1. chalcopyrite CuGaSe2 (space group I-42d): HSE calculated bandgap energy 1.36 eV; vs experimental value: band gap 1.7 eV (chalcopyrite, direct)
2. delafossite CuAlO2 (space group R-3m), ε_biax = +2% in the (10-10) plane: r²SCAN+rVV10 calculated bandgap energy 1.98 eV
3. AgScSe2 (space group R-3m): RS-DDH calculated bandgap energy 1.90 eV
4. ordered Cd0.25Zn0.75S0.5Se0.5 (space group R3m), constrained to the MgZn3S2Se2 lattice: GW (G0W0@HSE06) calculated bandgap energy 2.31 eV
5. Bi2O2Se (space group I4/mmm): MS0 calculated bandgap energy 0.65 eV
6. Ga2Te5 (space group I4/m): LDA+SOC calculated bandgap energy 0.85 eV; vs experimental value: Ga2Te5 (I4/m): smallest direct gap 1.36 eV (film, optical absorption corrected for scattering)
7. SrZrN2 (space group R-3m), ε_biax = +2.4% in the (0001) plane: r²SCAN0 calculated bandgap energy 2.18 eV
8. Ta3W2 (space group R-3m): vdW-DF3-opt2 calculated bandgap energy 0.00 eV
9. SrAlGaSe4 (space group Ama2), constrained to the BaAlGaSe4 lattice: MS2 calculated bandgap energy 2.92 eV
10. ordered Hf0.5Zr0.5O2 (space group Pmmn): HSE calculated bandgap energy 5.90 eV
11. Hg4Zn4S7Se (space group P3m1): r²SCAN calculated bandgap energy 0.19 eV
12. MoIr5 (space group Cmmm), on the lattice of CrIr5: DFT-LDA calculated bandgap energy 0.00 eV
13. Ba4AgAs (space group P2/m): DFT-LDA calculated bandgap energy 0.00 eV
14. TiMo (space group I4/mmm), constrained to the TiNb lattice: HSE calculated bandgap energy 0.00 eV
15. BiTlSe3 (space group R3m), on the lattice of BiInSe3: TASK calculated bandgap energy 0.59 eV
16. ZnAl2Se4 (space group I-4): HSE calculated bandgap energy 3.32 eV; vs experimental value: band gap 3.68 eV (single crystal, 10 K, direct, from A exciton series limit, E||c, excitonic reflection spectra)
17. TaPtPd4 (space group P2/m): GGA-PBEsol calculated bandgap energy 0.00 eV
18. ordered CoSn1.5Si0.5 (space group Pn-3m): GGA-PBEsol calculated bandgap energy 0.00 eV
19. Ca2Al2In (space group Immm), constrained to the Ca2Zn2In lattice: HSEsol calculated bandgap energy 0.00 eV
20. lime (CaO): vdW-DF3-opt1 calculated bandgap energy 3.60 eV; vs experimental value: band gap 7.0 eV
21. AuLiCuPSe4 (space group I-4): HSE calculated bandgap energy 1.43 eV
22. Pd4SiGe3 (space group Pmm2): DFT-LDA calculated bandgap energy 0.00 eV
23. NiRhSi4 (space group P4/mmm): PBEsol+DMFT calculated bandgap energy 0.00 eV
24. NbAs2 (space group C2/m): r²SCANh+SOC (remark: doubtful) calculated bandgap energy 0.18 eV; vs experimental value: band gap 0 eV (a metal, no gap)